First-principles data

Formula	Symmetry	Functional	Result	experiment
ScInN2	R-3m	revPBE	hole mass (harmonic mean over directions) 0.426 m_e	-
CaCu2Si2	I4/mmm	MACE-MPA-0 (machine-learned potential)	volume 17 Å³/atom	volume = 16.32 Å³/atom (diffraction)
B1 SrSe	-	PBEsol	calculated smallest direct gap 2.656 eV	smallest direct gap = 4.47 eV (single crystal, optical spectra)
AlInN2	R-3m	TPSS	calculated band gap 1.7 eV	Al0.5In0.5N (alloy, wurtzite, P63mc): optical gap = 2.56 eV (film, sputtered on sapphire, degenerate n-type 10^20-10^21 cm-3, Burstein-Moss shifted)